Computed values

r²SCAN run on SiGe [P-6m2] finished: atomic volume = 21 Å³ per atom
GGA-PBEsol run on Pb2ScNbO6 [P4/mmm] finished: atomic volume = 13 Å³ per atom
PET-MAD-S 1.6 (machine-learned potential) run on macedonite (lead(II) titanate), +1% uniaxial strain along [001] finished: atomic volume = 13 Å³ per atom [lab value: unstrained PbTiO3 (P4mm): volume 12.68 Å³/atom (298 K, diffraction)]
GGA-PBE run on C2Si [P3m1], -2.4% biaxial strain in the (0001) plane finished: atomic volume = 9 Å³ per atom
GGA-PBEsol run on tetragonal NiCuAl2 [P4/mmm, No. 123], +3% biaxial strain in the (001) plane finished: atomic volume = 13 Å³ per atom
SevenNet-0 (machine-learned potential) run on tetragonal Ba2NbZrO6 [P4/mmm, No. 123] finished: atomic volume = 15 Å³ per atom
GGA-PBEsol run on Re2Si [I4/mmm] finished: atomic volume = 13 Å³ per atom
GGA-PBE run on orthorhombic PrFe6Ge6 [Cmcm, No. 63] finished: atomic volume = 15 Å³ per atom
PBE+D3(BJ) run on hexagonal HgGeN2 [P-6m2, No. 187] finished: atomic volume = 16 Å³ per atom
PBE+U run on triclinic Ba2Ni7F18 [P-1, No. 2] finished: atomic volume = 13 Å³ per atom [lab value: volume 12.29 Å³/atom (diffraction)]
Stillinger-Weber (force field) run on orthorhombic ordered CdS0.6Se0.2Te0.2 [Imm2, No. 44] finished: atomic volume = 27 Å³ per atom
SevenNet-0 (machine-learned potential) run on orthorhombic Fe2Co2PtNi3 [Pmm2, No. 25] finished: atomic volume = 12 Å³ per atom
r²SCAN+SOC run on rhombohedral ZrTaC2 [R-3m, No. 166] finished: atomic volume = 12 Å³ per atom
GGA-PBE run on Ti2NbRu4Al [R-3m], +1.6% biaxial strain in the (11-20) plane finished: atomic volume = 15 Å³ per atom
vdW-DF-cx run on cubic Mg3La [Fm-3m, No. 225] finished: atomic volume = 26 Å³ per atom [lab value: volume 26.16 Å³/atom (diffraction)]
PBE+D3(BJ) run on trigonal Se (elemental selenium) [P3121, No. 152], +1.2% biaxial strain in the (0001) plane finished: atomic volume = 25 Å³ per atom [lab value: unstrained Se (P3121): volume 26.10 Å³/atom (diffraction)]
GGA-PBEsol run on hexagonal Cu6Ir3Pt [P-6m2, No. 187], at 4 GPa finished: atomic volume = 13 Å³ per atom
SevenNet-l3i5 (machine-learned potential) run on Mg3SSe2 [P3m1] finished: atomic volume = 26 Å³ per atom
GGA-PBEsol run on hexagonal Zr2NbC [P63/mmc, No. 194] finished: atomic volume = 17 Å³ per atom
LDA run on orthorhombic AgAu2 [Immm, No. 71], -1.5% biaxial strain in the (001) plane finished: atomic volume = 16 Å³ per atom
GGA-PBEsol run on orthorhombic CoVO4 [Cmmm, No. 65], -0.5% biaxial strain in the (010) plane finished: atomic volume = 9 Å³ per atom
GGA-PBE run on GeSi3 [P2/m], -1% uniaxial strain along [100] finished: atomic volume = 21 Å³ per atom
SevenNet-0 (machine-learned potential) run on cubic dimagnesium silicide finished: atomic volume = 21 Å³ per atom [lab value: volume 21.22 Å³/atom (diffraction)]
PET-OMat-S (machine-learned potential) run on cubic strontium ferrate(IV) finished: atomic volume = 12 Å³ per atom
PET-OMat-S (machine-learned potential) run on monoclinic TiSnS4 [Pc, No. 7], +1.2% biaxial strain in the (001) plane (remark: doubtful: it relaxed to a cell whose proportions differ from the given one's by over 8%) finished: atomic volume = 22 Å³ per atom
GGA-PBE run on cubic Ni3Pd [Fm-3m, No. 225], at 8 GPa finished: atomic volume = 12 Å³ per atom
GGA-PBE run on monoclinic Sr2InTaO6 [C2/m, No. 12] finished: atomic volume = 14 Å³ per atom [lab value: volume 13.61 Å³/atom (diffraction)]
GGA-PBEsol run on monoclinic ordered NiGe0.25Si0.75 [Pm, No. 6] finished: atomic volume = 12 Å³ per atom
rVV10 run on rhombohedral Sn2SiC [R3m, No. 160] finished: atomic volume = 21 Å³ per atom
GGA-PBEsol run on Ir2Pd [I4/mmm], +1.6% biaxial strain in the (001) plane finished: atomic volume = 14 Å³ per atom
LDA run on hexagonal boron nitride finished: atomic volume = 9 Å³ per atom [lab value: volume 9.04 Å³/atom (diffraction)]
GFN1-xTB (tight binding) run on hexagonal NbMoSe2S2 [P-6m2, No. 187] (remark: doubtful: it relaxed to a cell whose proportions differ from the given one's by over 8%) finished: atomic volume = 18 Å³ per atom